Calculated properties

Task: estimate the DFT (LDA) result for FePtNi₆ (space group Fm3̄m, #225) (remark: doubtful: it includes the strain energy of another functional's geometry).
Answer: formation energy -0.04 eV/atom

Task: estimate the DFT-r2SCAN result for PbMg₃Se₂Te₂ (space group R3m, #160) (remark: doubtful: it includes the strain energy of another functional's geometry).
Answer: formation energy -1.02 eV/atom

Q: What does DFT-PBEsol give for rock-salt NbC?
A: The formation energy is -0.64 eV/atom.
Experimentally, it has a formation enthalpy of -141 kJ/mol.

Task: estimate the MS2 result for Hf2TaSe6 (space group P-3m1) (remark: doubtful: it includes the strain energy of another functional's geometry).
Answer: formation energy -1.14 eV/atom